crystal; space group; case; method; remark; result; measured
Ag₃UO₄; I4/mmm; -; PBEsol; -; maximum atom-resolved spin moment 0.580 Bohr magnetons; -
CdZn4Se4Te; Cm; -; HISS; -; theoretical electronic band gap 2.32 eV; -
BaSF₆; C2; -; PBEsol; -; ε_s 12.6; -
Cr₆PdPtN₂; Fm3̄m; under +4.5% shear between [001] and [110]; r2SCAN; doubtful: two programs disagree under PBEsol; magnetic moment per atom 1.08 Bohr magnetons per atom; -
In₆P₃As₂Sb; P3m1; -; PBEsol; -; "G_H 25.88 GPa; VRH-averaged elastic modulus E 67.47 GPa; single-crystal elastic constant C11 93.31 GPa; single-crystal elastic constant C12 43.37 GPa; single-crystal elastic constant C13 32.20 GPa; single-crystal elastic constant C33 112.5 GPa"; -
ordered Mg₀.₂₅Zn₀.₇₅Te; P4̄3m; biaxially strained by +1.5% in the (110) plane; r2SCAN; -; "E(ε) − E(0) 3.585 meV atom⁻¹; average in-plane stress (tensile positive) 1.267 GPa"; -
Mg₃La; Pm3̄m; -; HSE06; -; "density of states N(E) averaged over approximately E_F ± 0.2 eV 0.970 states/eV per atom; average band velocity magnitude at E_F 3.803 10⁵ m/s"; -
TiTaCr₄; F4̄3m; -; HSE06; -; ΔH_f 0.58 eV atom⁻¹; -
Mg₂PbZnSe₄; I4̄2m; at the lattice parameters of Mg₂HgZnSe₄; HSE06; -; theoretical E_g^dir 2.684 eV; -
Sn₃PtS₆Se₂; P3m1; -; LDA; doubtful: the gap is so narrow that the bands may be crossed or inverted; theoretical electronic band gap 0.09 eV; -
SrMgO2; P4/mmm; -; MN12-SX; -; theoretical E_g^dir 4.038 eV; -
Ti₂CuAl; P4/mmm; -; LDA; -; volume 14.2 A^3/atom; -
BaIrRhB₂; I4̄m2; -; PBEsol+DMFT; -; "largest paramagnetic-state d-shell local moment at long times 0.047 Bohr magnetons; largest instantaneous d-shell magnetic moment 1.207 Bohr magnetons; mass enhancement m*/m 1.019"; -
CaP₂; P2₁/m; -; PBEsol; -; ΔH_f -0.80 eV atom⁻¹; -
Hf₂WTiSi₄; Pmm2; at the lattice parameters of Nb₂WTiSi₄; BEEF-vdW; -; density of states N(E) averaged over approximately E_F ± 0.2 eV 0.657 states/eV per atom; -
ordered SnS₁.₅Se₀.₅; P3̄m1; -; DD-r2SCANH; -; theoretical electronic band gap 2.25 eV; -
HfCrSi2C4; P3m1; -; r2SCAN+SOC; -; "density of states N(E) averaged over approximately E_F ± 0.2 eV 0.067 states/eV per atom; maximum atom-resolved spin moment 2.133 Bohr magnetons; maximum magnitude of the site-projected orbital moment 0.014 Bohr magnetons"; -
ordered SnS₀.₄Te₀.₆; Cm; -; LDA; without LO-TO splitting; ω_max(Γ) 215 1/cm; -
PdNiO₂; R3̄m; -; r2SCAN; -; lowest Γ-point phonon frequency excluding acoustic modes (imaginary reported as negative) 146.6 1/cm; -
ordered Zn₀.₅Cd₀.₅Se₀.₇₅Te₀.₂₅; Pm; -; r2SCAN; -; ΔH_f -0.68 eV atom⁻¹; -
Sn₂Te₂Se; C2/m; -; r2SCAN+rVV10; -; "unit-cell parameter a 7.217 angstrom; lattice parameter b 4.167 angstrom; cell parameter along the c axis 10.20 angstrom; calculated density 6.370 g/cm3; average nearest-neighbor distance ⟨d_NN⟩ 2.941 angstrom; mean interatomic distance between selenium and its 6 nearest neighbouring atoms 2.978 angstrom"; -
BaZnInSn; R3m; -; rev-vdW-DF2; -; theoretical electronic band gap 0.00 eV; -
SrNi2As2; I4/mmm; -; HSE12s; -; theoretical electronic band gap 0.00 eV; band gap = 0 eV (a metal, no gap)
Ga₂Al₂N₃As; Cmm2; -; PBEsol; -; volume 13.4 A^3/atom; -
HfV₂C₂; Immm; -; PBEsol; doubtful: it relaxed to a cell whose proportions differ from the given one's by over 8%; volume 11.8 A^3/atom; -
Cu₃PTe₄; P4̄3m; -; PET-OMat-S (machine-learned potential); -; volume 26.2 A^3/atom; -
Fr₂RbH₃; I4/mmm; -; PBEsol; -; "directionally averaged hole effective mass (harmonic mean) 0.576 mₑ; G_H 7.92 GPa; VRH-averaged elastic modulus E 18.86 GPa; single-crystal elastic constant C11 19.93 GPa; single-crystal elastic constant C12 7.99 GPa"; -
Sc₄GeO₈; C2/m; at the lattice parameters of Ga₄GeO₈; HSE06; -; theoretical E_g^dir 5.546 eV; -
ordered Ge₀.₅Si₀.₅S₂; I4̄; -; HSE06; -; theoretical electronic band gap 3.62 eV; -
Na₂SrPbCl₆; R3; -; optB86b-vdW; doubtful: it includes the strain energy of another functional's geometry; ΔH_f -2.00 eV atom⁻¹; -
Zr₂Sn₂PtS₁₀; P3̄m1; P = 1.5 GPa; r2SCAN+D3(BJ); -; "unit-cell parameter a 3.618 angstrom; cell parameter along the c axis 27.85 angstrom; calculated density 4.922 g/cm3; average nearest-neighbor distance ⟨d_NN⟩ 2.520 angstrom; d_min(Sn–first shell) 2.553 angstrom; longest Sn bond length in the first coordination shell 2.554 angstrom"; -
HfTiNbN₃; I4mm; P = 4.5 GPa; r2SCAN; -; "unit-cell parameter a 3.094 angstrom; cell parameter along the c axis 13.28 angstrom; calculated density 9.434 g/cm3; average nearest-neighbor distance ⟨d_NN⟩ 2.131 angstrom; d_min(Ti–first shell) 2.118 angstrom; longest Ti bond length in the first coordination shell 2.329 angstrom"; -